orthorhombic Cu7PtAu (space group No. 44), +1.6% (100) biaxial strain; PET-MAD-S 1.6 (machine-learned potential); V/N 13.0 Å³ per atom
orthorhombic La3YBiSb3 (space group No. 38); GAM; electronic DOS in a window of about ±0.2 eV centered on the Fermi energy 0.165 states/eV per atom
vacancy-ordered double perovskite Cs2TeBr6; MS-PBEl; V/N 43.4 Å³ per atom [expt.: volume 35.85 Å³/atom (diffraction)]
tetragonal CaIr2In2 (space group No. 139), initial structure: Fmmm; MACE-MPA-0 (machine-learned potential); V/N 22.2 Å³ per atom